Ni2RhPtGe2 in P4mm was studied in r²SCAN, where its real part of the dielectric function at 633 nm equals 3.8 and its optical dielectric constant (imaginary part, 633 nm) equals 22. LaInF6 in Fm-3m was studied in r²SCAN, where its conduction-band density-of-states effective mass equals 0.80 m₀, its conduction-band effective DOS at 300 K equals 1.8e+19 cm⁻³, its energy separation between the two lowest conduction bands equals 0.53 eV, its effective mass of a hole (m*h) equals 2.0 m₀, its density of states effective mass of holes equals 13 m₀ and its Nv at 300 K equals 1.2e+21 cm⁻³. Cs2OsO2Cl4 in I4/mmm was studied in r²SCAN+rVV10, where its nearest-neighbour Os–O distance equals 1.74 Å, its nearest-neighbour Os–Cl distance equals 2.40 Å and its nearest-neighbour Cs–Cl distance equals 3.52 Å. Within r²SCAN+rVV10, Cs2LiInBi2 in Ibam is found to have a modulus of the lithium nuclear quadrupole coupling e²Qq/h of 0.055 MHz, a position of the highest-frequency peak in the lithium NQR spectrum of 0.032 MHz, an electric field gradient Vzz at In of 2.85 ×10²¹ V/m², an In quadrupolar asymmetry parameter ηQ of 0.13, a modulus of the indium nuclear quadrupole coupling e²Qq/h of 53.2 MHz and a position of the highest-frequency peak in the indium NQR spectrum of 8.86 MHz. Within r²SCAN, AgPt2Se4 in P2/m is found to have an electric field gradient Vzz at Ag of -8.25 ×10²¹ V/m² and an Ag quadrupolar asymmetry parameter ηQ of 0.39. MnAu4Ga in P-1 was studied in r²SCAN, where its Mn 3d PDOS per atom integrated over occupied states equals 5.5, its centroid of the occupied Mn 3d PDOS (EF = 0) equals -3.57 eV, its Au 5d PDOS per atom integrated over occupied states equals 9.7, its centroid of the occupied Au 5d PDOS (EF = 0) equals -4.91 eV, its Ga 4s PDOS per atom integrated over occupied states equals 1.4 and its centroid of the occupied Ga 4s PDOS (EF = 0) equals -6.71 eV. Within r²SCAN+rVV10, SnTe in Pnma is found to have a linear pressure coefficient of Eg of -217 meV/GPa, a theoretical band-gap deformation potential dE_g/d ln V of 5.26 eV, a theoretical aV (lowest direct gap) of 2.90 eV and a bulk modulus under hydrostatic loading of 24.2 GPa. As measured, SnTe (cubic, Fm-3m) has a bulk modulus of 43.3 GPa (single crystal, 250 K, from single-crystal elastic constants). V4WFe in P4/mmm was studied in r²SCAN, where its theoretical band-gap energy (incl. SOC) equals 0.00 eV. CAS2 in P-3c1 was studied in r²SCAN, where its modulus of the aluminum nuclear quadrupole coupling e²Qq/h equals 3.54 MHz, its position of the highest-frequency peak in the aluminum NQR spectrum equals 1.06 MHz, its electric field gradient Vzz at Si equals -1.17 ×10²¹ V/m² and its Si quadrupolar asymmetry parameter ηQ equals 0.00. Ag3Zn4In in Pmma was studied in r²SCAN, where its unscreened Drude plasma frequency ħω_p equals 7.70 eV, its unscreened plasma energy (minimum over polarisation directions) equals 7.54 eV, its lowest bulk plasmon energy equals 10.64 eV, its plasmonic figure of merit −ε′/ε″ at 633 nm equals 0.93, its solar absorptance αs (opaque) equals 20 % and its T_vis of a 10 nm film equals 15 %. Within r²SCAN+U, nickel orthotellurate in P21/c is found to have a ΔEf of -1.20 eV per atom. When Ni3TeO6 (R3) is measured, the formation enthalpy is -1265 kJ/mol (powder, 298 K, transpiration vapour pressure). Within HSE, Cu3O2 in R-3m is found to have a theoretical VBM–CBM gap of 0.00 eV. Within r²SCAN, Hf2Ni3Sn2 in R3m is found to have an average Bader volume of Hf of 14.3 Å^3, an average Bader volume of Ni of 15.1 Å^3 and an average Bader volume of Sn of 21.5 Å^3. Within r²SCAN, Sc2HfN2 in R-3m is found to have a net magnetic moment μ of 0.00 μB per atom. ScMnB4 in Pbam was studied in r²SCAN, where its N_3d(EF) of Sc in states/(eV·Sc atom) equals 0.31, its N_3d(EF) of Mn in states/(eV·Mn atom) equals 0.75 and its N_2p(EF) of B in states/(eV·B atom) equals 0.099. Tl2HfW3O12 in R-3m was studied in r²SCAN, where its Tl 6s PDOS per atom integrated over occupied states equals 1.9, its Tl 6s-band center vs. VBM (occupied states) equals -2.68 eV, its Tl 6p PDOS per atom integrated over occupied states equals 0.4, its Tl 6p-band center vs. VBM (occupied states) equals -2.30 eV, its Hf 5d PDOS per atom integrated over occupied states equals 1.7 and its Hf 5d-band center vs. VBM (occupied states) equals -2.84 eV. Y5CuAg4 in P4/mmm was studied in r²SCAN, where its interband ε2 at 0.5 eV equals 56, its interband ε2 at 0.75 eV equals 53, its interband ε2 at 1 eV equals 25, its interband ε2 at 1.25 eV equals 11, its interband ε2 at 1.5 eV equals 6.5 and its interband ε2 at 2 eV equals 6.0. Within r²SCAN + spin-orbit coupling, SrCrO4 in I41/a is found to have a spin splitting of the valence band of 0.00 meV, a k-linear spin-splitting coefficient of the valence band of 0.00 eV Å, a conduction-band spin splitting of 0.00 meV and a coefficient α of the linear-in-k spin splitting in the conduction band of 0.00 eV Å. Within r²SCAN+rVV10, C10H16N2O7 in P1 is found to have a conduction-band density-of-states effective mass of 11 m₀, a conduction-band effective DOS at 300 K of 9.4e+20 cm⁻³, an energy separation between the two lowest conduction bands of 0.26 eV, an effective mass of a hole (m*h) of 29 m₀, a density of states effective mass of holes of 14 m₀ and a Nv at 300 K of 1.3e+21 cm⁻³. Pb2MnO4 in P-421c was studied in r²SCAN+U, where its average electron effective mass equals 3.90 m₀. NaLaGa4S8 in Fddd was studied in r²SCAN, where its S 3p PDOS per atom integrated over occupied states equals 4.7 and its S 3p-band center vs. VBM (occupied states) equals -1.93 eV. Within r²SCAN, BaNi2Ge2 in Cmcm is found to have an ωp of 2.95 eV, an rms electron group velocity at EF of 4.81 ×10⁵ m/s, a λ × ρ0 of 28.4 ×10⁻¹⁶ Ω m², a plasma frequency along the direction where it is lowest of 2.65 eV, a highest plasma frequency ωp in any direction of 3.26 eV and a product of resistivity and electron mean free path along the most favourable axis of 27.2 ×10⁻¹⁶ Ω m². Within r²SCAN+U, CrSiO3 in C2/c is found to have an E_hull of 110 meV per atom and a crystallographic density Dx of 3.69 g/cm3. Ca2Au3Ga4Sn in P-4m2 was studied in r²SCAN, where its bulk modulus K equals 78 GPa.